Simulation summary

## W2MoPt (Pmmm)
optB88-vdW results
volume: 16 Å³ per atom

## Sc1 Si2 (P2₁/m)
AM05 results
volume: 16 Å³ per atom
experiment: Sc1 Si2 (P6/mmm): volume = 14.97 Å³/atom (diffraction)

## Ti4AlO2S (P-6m2)
HSE12s results
volume: 12 Å³ per atom

## Ba2 Ge1 O4 (I4/mmm)
rev-vdW-DF2 results
volume: 15 Å³ per atom

## Mg1 Se4 Te2 Zn5 (P31m)
PET-OMat-S+D3(BJ) (machine-learned potential) results
volume: 25 Å³ per atom

## Cu3GeS4 (I-42m)
r²SCAN results
volume: 18 Å³ per atom
experiment: Cu3GeS4 (C2/c): volume = 28.57 Å³/atom (296 K, diffraction)

## Cs1 F5 Rb1 Sb1 (Amm2), +0.8% biaxial strain in the (100) plane
r²SCAN results
volume: 20 Å³ per atom

## AgTi4 (I4/mmm)
r²SCAN results
volume: 17 Å³ per atom

## Li3 P1 Te4 (I-42m)
TM results
volume: 29 Å³ per atom

## CaMgS2 (R-3m)
mBEEF results
volume: 20 Å³ per atom

## Cu1 Mo1 Ru1 (I4mm)
PET-MAD-S 1.6 (machine-learned potential) results
volume: 14 Å³ per atom

## Li1 Nb1 Pt1 Zn1 (F-43m)
PET-OMat-S (machine-learned potential) results
volume: 15 Å³ per atom

## Pt1 Si2 Ti2 (Immm)
AM05 results
volume: 15 Å³ per atom

## Al1 Co1 Ir1 Ti1 (F-43m), at 16 GPa
SevenNet-l3i5 (machine-learned potential) results
volume: 13 Å³ per atom

## ordered Ga₀.₅Al₀.₅BN₂ (Pm), +3% biaxial strain in the (010) plane
r2SCAN-L results
volume: 9 Å³ per atom

## Mo1 Si1 (P2₁3)
PBEsol results
volume: 14 Å³ per atom

## Bi4 Cl4 O1 S1 Se2 (Cm), +3% uniaxial strain along [001]
LDA results
volume: 25 Å³ per atom

## 2H-GaAs, -0.5% biaxial strain in the (11-20) plane
GFN1-xTB (tight binding) results
volume: 24 Å³ per atom
experiment: unstrained GaAs (F-43m): volume = 22.59 Å³/atom (diffraction)

## Fr2 Se3 (Cmc2₁)
r2SCAN+D3(BJ)-ATM+SOC results
volume: 40 Å³ per atom

## ordered Sc₀.₅In₀.₂₅Al₀.₂₅N (Cmmm), -3% biaxial strain in the (100) plane
LDA results
volume: 10 Å³ per atom

## B1 Bi1 Ca1 S4 (C2/m)
rev-vdW-DF2 results
volume: 23 Å³ per atom

## rock-salt ZrN
HSEsol results
volume: 12 Å³ per atom
experiment: volume = 11.99 Å³/atom (diffraction)

## P1 Rh1 Te1 (P2₁3)
PET-OMAD-S (machine-learned potential) results
volume: 18 Å³ per atom

## Cs2 S1 Se3 Sn2 Sr1 (Cm)
r²SCAN results
volume: 35 Å³ per atom